CsLiZnSe2 in I-4m2 by LDA -> lowest optical phonon frequency at Γ (imaginary shown as negative) 70.53 cm^-1
A15 GaV₃ in #223, ε_biax = +3% in the (001) plane by r2SCAN -> lowest optical phonon frequency at Γ (imaginary shown as negative) 38.48 cm^-1
Mo₂Ta₃ in #166 by PET-OMat-S (machine-learned potential) -> lowest optical phonon frequency at Γ (imaginary shown as negative) 134.4 cm^-1
Nb₅TaAs₂P₄ in #44, ε_biax = -3% in the (001) plane by r2SCAN -> lowest optical phonon frequency at Γ (imaginary shown as negative) 59.81 cm^-1
AuNa₃Se₂ in #167, keeping the Na₃AuS₂ lattice by r2SCAN -> lowest optical phonon frequency at Γ (imaginary shown as negative) 50.36 cm^-1, ⟨ε_∞⟩ 4.715, polarization-averaged long-wavelength refractive index 2.171, double refraction (n_e − n_o) 0.542
ZnPt₆Sc in #123 by PBEsol -> lowest optical phonon frequency at Γ (imaginary shown as negative) 83.32 cm^-1, phonon contribution to the basal-plane electrical resistivity at 300 K 14.91 micro-ohm cm, ρ_ph(300 K) along c 18.18 micro-ohm cm, electron-phonon coupling constant λ 0.363, electron mean free path at 300 K 7.341 nm
InSnNi in #74 by PBEsol -> lowest optical phonon frequency at Γ (imaginary shown as negative) -41.45 cm^-1
Sc4PSe3 in Pm-3m, -2% biaxial strain in the (111) plane by PBEsol -> lowest optical phonon frequency at Γ (imaginary shown as negative) 72.16 cm^-1
SrCaAuBi in F-43m by r2SCAN -> lowest optical phonon frequency at Γ (imaginary shown as negative) 37.13 cm^-1
ordered GaSe₀.₅S₀.₅ in #156 by r2SCAN+D3(BJ) -> lowest optical phonon frequency at Γ (imaginary shown as negative) 20.19 cm^-1
Rb2Ga2SiGe in P-6m2, +2% biaxial strain in the (0001) plane by HSE06 -> lowest optical phonon frequency at Γ (imaginary shown as negative) 41.83 cm^-1
K₄SeSO₆ in #156, ε_biax = -3% in the (0001) plane by r2SCAN+D3(BJ) -> lowest optical phonon frequency at Γ (imaginary shown as negative) -60.47 cm^-1, ⟨ε_∞⟩ 2.518, polarization-averaged long-wavelength refractive index 1.587, double refraction (n_e − n_o) -0.041
MgHg2ZnTe4 in R3m by r2SCAN -> lowest optical phonon frequency at Γ (imaginary shown as negative) 18.55 cm^-1
LaYMo2N6 in Amm2, -1.5% biaxial strain in the (010) plane by PBEsol -> lowest optical phonon frequency at Γ (imaginary shown as negative) 86.64 cm^-1
orthorhombic LaScO3 in Pnma, +2.4% uniaxial strain along [010] by r2SCAN+D3(BJ)-ATM -> lowest optical phonon frequency at Γ (imaginary shown as negative) 92.54 cm^-1, ⟨ε_∞⟩ 4.625, polarization-averaged long-wavelength refractive index 2.151 [experiment: LaScO3 (Pnma): refractive index 2.15 (film, ellipsometry at 400 nm)]
WVNbSi₆ in #42 by PBEsol -> lowest optical phonon frequency at Γ (imaginary shown as negative) 135.5 cm^-1, electron-phonon coupling constant λ 0.227, electron mean free path at 300 K 12.22 nm
HfTi2S6 in P-31m, -0.5% biaxial strain in the (0001) plane by rVV10 -> lowest optical phonon frequency at Γ (imaginary shown as negative) 49.49 cm^-1
CaCuO2 in P4/mmm, -0.75% uniaxial strain along [110] by r2SCAN -> lowest optical phonon frequency at Γ (imaginary shown as negative) 140.8 cm^-1
BeCaBaSb₂ in #36, ε_biax = -0.8% in the (100) plane by r2SCAN -> lowest optical phonon frequency at Γ (imaginary shown as negative) 54.62 cm^-1
InNi₂PdSb in #156 by r2SCAN -> lowest optical phonon frequency at Γ (imaginary shown as negative) 87.08 cm^-1
ZrTe in P4/nmm by PET-OMat-S (machine-learned potential) -> lowest optical phonon frequency at Γ (imaginary shown as negative) 65.49 cm^-1
AgScSSe in #160 by r2SCAN -> lowest optical phonon frequency at Γ (imaginary shown as negative) 50.46 cm^-1
ZrSSe in P21/m by PET-OMAD-S+D3(BJ) (machine-learned potential) -> lowest optical phonon frequency at Γ (imaginary shown as negative) 80.68 cm^-1
MgBaCs₂I₂Br₄ in #139 by r2SCAN -> lowest optical phonon frequency at Γ (imaginary shown as negative) -29.77 cm^-1, ⟨ε_∞⟩ 2.975, polarization-averaged long-wavelength refractive index 1.725, double refraction (n_e − n_o) 0.031
In2Ga3P3As2 in R3m, +1.5% biaxial strain in the (11-20) plane by PBEsol -> lowest optical phonon frequency at Γ (imaginary shown as negative) 37.95 cm^-1
VMn₂O₄ in #12 by MACE-MPA-0 (machine-learned potential) (remark: not the ground state) -> lowest optical phonon frequency at Γ (imaginary shown as negative) 106.6 cm^-1
YSeF in #194 by PBEsol -> lowest optical phonon frequency at Γ (imaginary shown as negative) 101.6 cm^-1, direction-averaged lattice contribution to the thermal conductivity at 300 K 5.196 W/m-K, κ_L perpendicular to c at 300 K 5.064 W/m-K, lattice thermal conductivity parallel to c (300 K) 5.460 W/m-K, mean κ_lat of the monoisotopic crystal at T = 300 K 5.321 W/m-K
SrLi₂Ag₂P₂ in #166 by MACE-MPA-0 (machine-learned potential) -> lowest optical phonon frequency at Γ (imaginary shown as negative) 66.24 cm^-1
AlCo₂Mn in #225 by LDA -> lowest optical phonon frequency at Γ (imaginary shown as negative) 252.5 cm^-1
Ti3Cu in Pm-3n, on the lattice of Ti3Au by r2SCAN -> lowest optical phonon frequency at Γ (imaginary shown as negative) 117.2 cm^-1
CoB₂ in #194, keeping the RuB₂ lattice by HSEsol -> lowest optical phonon frequency at Γ (imaginary shown as negative) 214.1 cm^-1
CuAsO₄ in #82 by PET-MAD-S 1.6 (machine-learned potential) -> lowest optical phonon frequency at Γ (imaginary shown as negative) 172.7 cm^-1, direction-averaged lattice contribution to the thermal conductivity at 300 K 12.16 W/m-K, κ_L perpendicular to c at 300 K 15.30 W/m-K, lattice thermal conductivity parallel to c (300 K) 5.874 W/m-K, mean κ_lat of the monoisotopic crystal at T = 300 K 12.20 W/m-K